Computed values

Formula, Space group, System, measured, Method, Remark, Result
Sc₂Ge₂Se₇, "C2/m, #12", -, -, r2SCAN, -, first-shell ⟨d⟩ at the Se site 2.365 Å
ordered Na₀.₅Li₀.₅O, "P6̄m2, #187", -, -, LDA, -, formation enthalpy -1.27 eV atom⁻¹
VTaSi₂SbP, "P4mm, #99", -, -, BEEF-vdW, -, volume 16.0 Å3/atom
Be2PbZnTe4, P3m1, on the lattice of Be2HgZnTe4, -, HSE06, -, theoretical minimum direct energy gap 1.612 eV
MgCuZn2O4, Pmm2, -, -, rVV10, doubtful: the gap is so narrow that the bands may be inverted, directional harmonic mean hole mass ⟨1/mh*⟩⁻¹ 2.697 mₑ
BS, P-3m1, on the lattice of BSe, "unstrained BS (rhombohedral, gamma-GaS type, R-3m): highest zone-centre phonon = 1047 cm⁻¹ (powder, 300 K, Raman spectroscopy)", PBEsol+D3(BJ), without LO-TO splitting, highest Γ-point phonon frequency 1020 cm^-1
Al₂NiS₄, "C2/m, #12", -, -, HSE06, -, max. atomic spin moment ms 1.570 μB
ordered Mg₀.₅Cd₀.₅Te, "R3m, #160", -1% uniaxial strain along [0001], -, PET-OMAD-S (machine-learned potential), -, energy relative to the unstrained structure 0.425 meV/atom; applied uniaxial stress (σ > 0 for tension) -0.406 GPa
InCu₂Au, "I4̄m2, #119", -, -, HSE06, -, formation enthalpy -0.13 eV atom⁻¹
AlGaB₂N₄, "R3m, #160", at 10 GPa, -, LDA, -, theoretical minimum direct energy gap 3.971 eV
BiLi₂NaI₆, "R3, #146", -1.5% biaxial strain in the (0001) plane, -, r2SCAN, -, low-frequency dielectric constant 13.4
Ta₂SrBaN₂O₄, "I4mm, #107", -, -, PBEsol, doubtful: the cell and its end members may not have kept one structure, enthalpy of mixing ΔH_mix from the P4mm end members SrTaNO₂ and BaTaNO₂ 4.364 meV/atom